Calculated properties

1. LiScTiCoCu2Al3 (Pm): GGA-PBEsol min. optical phonon freq. at Γ (imag. as negative) 115.2 cm-1
2. C4H4I2ZnN2 (Imma): rVV10 electron band mass 1.42 m_0
3. sodium cadmium bromide (Na2CdBr4) (Cmmm), under uniaxial strain of -2.25% in the [001] direction: r²SCAN volume 28.8 Å^3/atom
4. ordered Cs0.5Rb0.5Ag3Te2 (C2/m), under uniaxial strain of +1.6% in the [001] direction: LDA electron band mass 0.41 m_0
5. Pt-Pd compound Pt7Pd2 (P-62m): PET-OMat-S (machine-learned potential) min. optical phonon freq. at Γ (imag. as negative) -49.66 cm-1
6. magnesium nickel oxide (MgNi2O5) (Cmcm), magnetic ordering: ferromagnetic: GAM DOS near EF (about ±0.4 eV) 0.491 states/eV per atom, near-EF spin polarization -31.92 %, largest atomic spin magnetic moment 0.974 μ_B
7. Al2Si2O7 (Fd-3m): GGA-PBEsol electron band mass 0.37 m_0
8. cobalt silicide (Co5Si3) (Cmmm): SevenNet-l3i5 (machine-learned potential) formation energy from the elements -0.51 eV/atom
9. Ce2NOCl (P3m1): PBEsol+U largest atomic spin magnetic moment 0.972 μ_B
10. Cs-Mg-Cd-Bi compound CsMg3CdBi3 (Pmm2): r²SCAN theoretical E_gap 0.75 eV
11. Sc-Ru-Pd compound Sc4Ru3Pd (Cmmm): r²SCAN formation energy from the elements -0.74 eV/atom
12. niobium rhenium sulfide (Nb2ReS6) (Cm): HSE06+D3(BJ) formation energy from the elements -1.19 eV/atom
13. Y-Ti-Rh compound Y2Ti2Rh3 (R-3m): r²SCAN theoretical E_gap 0.00 eV
14. Mg4Zn2STe5 (P3m1): GGA-PBEsol volume 23.5 Å^3/atom
15. calcium lanthanum iridium oxide (CaLa2IrO6) (R-3), fixed CaLa2CoO6 cell: vdW-DF-cx magnetization M 0.10 Bohr magnetons per atom
16. tantalum antimonide (Ta5Sb) (Cmmm): GGA-PBEsol formation energy from the elements -0.05 eV/atom
17. ordered La4PtSeTe0.5S1.5 (C2/m), under biaxial strain of -1.5% in the (100) plane: GGA-PBEsol DOS near EF (about ±0.4 eV) 0.614 states/eV per atom, strain energy Es 6.980 meV per atom, average in-plane normal stress (+ tensile, − compressive) -2.995 GPa
18. C10H12N2 (P21/c), at 1.5 GPa: non-SCC DFTB+LJ (tight binding) (remark: doubtful) harmonic average of the effective mass of holes over crystal directions 9.262 m_0
19. V-Nb-Mo-Al compound VNb3Mo3Al (R3): GGA-PBEsol volume 15.8 Å^3/atom
20. Pb2ZrSnO6 (P4/mmm): LAK formation energy from the elements -2.24 eV/atom
21. Hf (R-3m): r²SCAN volume 22.3 Å^3/atom [experiment: Hf (P63/mmc): volume 22.38 Å³/atom (diffraction)]
22. Ta-Ti-V-Pd compound TaTiV5Pd (Immm): MS-B86bl (remark: doubtful: it includes the strain energy of another functional's geometry) formation energy from the elements -0.03 eV/atom
23. In4SbSe3 (I4/mmm), under biaxial strain of -1% in the (001) plane: GGA-PBEsol volume 24.8 Å^3/atom
24. CaAgAsS4 (C2): LDA (remark: doubtful: it includes the strain energy of another functional's geometry) total energy minus that of the I-4 configuration in which 100% of pairs are unlike -38.33 meV per atom
25. C6H11AuCl2S3 (P212121), +2% uniaxial strain along [001], other dimensions held: r2SCAN+D3(BJ)-ATM theoretical E_gap 3.57 eV
26. Ni-Zn compound NiZn (Pm-3m), fixed NiNb cell: OFR2 theoretical E_gap 0.00 eV
27. SiH3F2NOS (P-1), 0.5 GPa: rVV10 electron band mass 1.11 m_0
28. C8H6F3NO (P-1), 4.5 GPa: evGW@r2SCAN theoretical E_gap 6.01 eV
29. lutetium copper oxide (Lu3CuO6) (P-1), under uniaxial strain of -1.5% in the [010] direction: GGA-PBEsol volume 12.0 Å^3/atom
30. iron boride (Fe4B3) (C2/c): GGA-PBEsol volume 8.3 Å^3/atom
31. CaCoS2O8 (C2/m), spiral order, spins rotating in 120° steps: LDA magnetization M 0.00 Bohr magnetons per atom
32. ordered Sn0.5Ge0.5Pb2 (Cm), 2 GPa: OFR2 DOS near EF (about ±0.2 eV) 0.197 states/eV per atom